Computed values

According to r2SCAN+rVV10, Fr2SnBi2 (space group Ibam) has an atomic volume of 50.4 Å^3/atom.
Experimentally, CaSn3 (Pm-3m) has a formation enthalpy of -180 kJ/mol (give or take 0.044, at 298 K). At the DFT-r2SCAN level, CaSn3 (space group Pm-3m) shows an E_form of -0.36 eV/atom.
According to DFT-r2SCAN, Na6FeH8 (space group Fm-3m) has an atomic volume of 12.4 Å^3/atom.
At the r2SCAN+rVV10 level, Rb2TlGe2Cl7 (space group C2/m) shows a conduction-band density-of-states effective mass of 0.83 m₀, an effective density of states for electrons at room temperature of 1.9e+19 cm⁻³, an energy of the next conduction band above the lowest one of 0.00 eV, a hole mass of 0.28 m₀, a mh* (DOS) of 0.56 m₀ and an effective density of states in the valence band at room temperature of 1.1e+19 cm⁻³.
At the DFT-r2SCAN level, Sr11Ru4O24 (space group I41/a) shows a rate of change of the band gap with pressure of -2.0 meV/GPa, a calculated dE_g/d ln V of 0.21 eV, a calculated dE_g^dir/d ln V of 0.12 eV, a d ln M/d ln V of 0.22 and a modulus of hydrostatic compression of 101 GPa.
According to DFT-r2SCAN, La2RhAl3 (space group R-3m) has a free-carrier plasma frequency of 3.53 eV, an rms electron group velocity at EF of 4.39 ×10⁵ m/s, a product of electrical resistivity ρ and carrier mean free path λ of 18.5 ×10⁻¹⁶ Ω m², a smallest principal plasma frequency of 3.31 eV, a max. plasma freq. of 3.93 eV and a ρλ along the most favorable axis of 13.9 ×10⁻¹⁶ Ω m².
According to DFT-r2SCAN, CaNb2N4 (space group Cmcm) has a density of 5.60 g/cc.
At the DFT-r2SCAN level, Zr2Pt4Al3 (space group Cmce) shows an E_form of -1.13 eV/atom.
At the r2SCAN with spin–orbit coupling level, potassium hexafluorotantalate (space group P42/mcm) shows a valence-band spin splitting Δv of 0.00 meV, a spin-splitting parameter α of the valence band of 0.00 eV Å, a conduction-band spin splitting of 0.00 meV and a conduction-band spin-splitting constant α of 0.00 eV Å.
At the DFT-r2SCAN level, MgAgGa4 (space group P2/m) shows a maximum ρλ over the transport axes of 10.0 ×10⁻¹⁶ Ω m².
At the r2SCAN+rVV10 level, C18H14ClN3O3 (space group P-1) shows an effective mass of electrons of 5.90 m₀.
According to DFT-r2SCAN, BaPd2Sn5 (space group Immm) has a PDOS(EF) of barium 5d orbitals per eV per atom of Ba of 0.30, a PDOS(EF) of palladium 4d orbitals per eV per atom of Pd of 0.24, a PDOS(EF) of tin 5s orbitals per eV per atom of Sn of 0.11 and a PDOS(EF) of tin 5p orbitals per eV per atom of Sn of 0.37.